Simulation summary

formula	space group	case	method	remark	result	measured
tetrapalladium sulfide	P4̄2₁c, No. 114	+3.6% uniaxial deformation along [100]	r²SCAN	-	lowest zone-center optical phonon frequency (negative if imaginary) 54.43 cm-1	-
ZnPI	Cmcm	-	r2SCAN+D3(BJ)	-	lowest zone-center optical phonon frequency (negative if imaginary) 37.40 cm-1	-
Sc₃In₄Si₂	P6̄2m, No. 189	-	PBEsol	-	electron-phonon resistivity at 300 K 74.2 μΩ-cm	-
W₃Ge₅As	C2, No. 5	-	PET-MAD-S 1.6 (machine-learned potential)	-	Hill shear modulus 102.1 GPa; E_VRH 257.3 GPa; Poisson's ratio (Hill) 0.259; aggregate compressional wave velocity VP 5.077 km/s; speed of sound (shear waves, polycrystal) 2.894 km/s; elastic-constant Debye temperature TD 388.5 K	-
NaRuF6	R-3	-	LDA	doubtful: it includes the strain energy of another functional's geometry	enthalpy of formation -2.24 eV atom⁻¹	-
RbLiCdS₂	I4̄m2, No. 119	-	PBEsol	without LO-TO splitting	top zone-centre optical mode 339 cm-1	-
Zr₃ZnN	Pm3̄m, No. 221	-	HISS+SOC	-	calculated electronic band gap 0.00 eV	-
InAl₃N₃P	Pm, No. 6	under biaxial strain of -2.25% in the (001) plane	r²SCAN	-	a-axis lattice constant 5.456 Å; lattice parameter b 3.289 Å; c lattice constant 5.935 Å; density ρ 4.190 g/cm³; average nearest-neighbor distance 1.953 Å; shortest bond length from P to its first coordination sphere 2.239 Å	-
SrIrFeB2	I-4m2	-	SevenNet-l3i5 (machine-learned potential)	-	enthalpy of formation -0.34 eV atom⁻¹	-
CrRh₂Sn	I4/mmm, No. 139	+2% uniaxial deformation along [110]	r²SCAN	-	a-axis lattice constant 4.150 Å; c lattice constant 7.092 Å; density ρ 10.24 g/cm³; average nearest-neighbor distance 2.729 Å; shortest bond length from Rh to its first coordination sphere 2.729 Å; maximum first-shell Rh–neighbour separation r_max 2.962 Å	unstrained CrRh2Sn (tetragonally distorted Heusler, I4/mmm): a = 4.093, c = 7.291 Å
KSnS₃	P1̄, No. 2	-	WC	-	hole effective mass (harmonic mean over directions) 1.477 m₀	-
CsKLi₂Te₂	P3̄m1, No. 164	-	PET-OMAD-S (machine-learned potential)	-	lowest zone-center optical phonon frequency (negative if imaginary) 45.57 cm-1	-
HgCN2	P21/c	-1.5% biaxial strain in the (010) plane	CAM-B3LYP	-	calculated Eg^dir 6.397 eV	-
Cu₂SiS₃	Imm2, No. 44	-	HISS	-	calculated Eg^dir 1.687 eV	Cu2SiS3 (Cc): band gap = 2.56 eV (powder)
Ag₂HgGeSe₃Te	Cm, No. 8	-	r²SCAN	-	a-axis lattice constant 8.616 Å; lattice parameter b 8.451 Å; c lattice constant 7.423 Å; density ρ 6.362 g/cm³; average nearest-neighbor distance 2.519 Å; β angle of the conventional unit cell 124.5 degrees	-
TiNb₅	C2/m, No. 12	-	PET-OMat-S (machine-learned potential)	without LO-TO splitting	top zone-centre optical mode 189 cm-1	-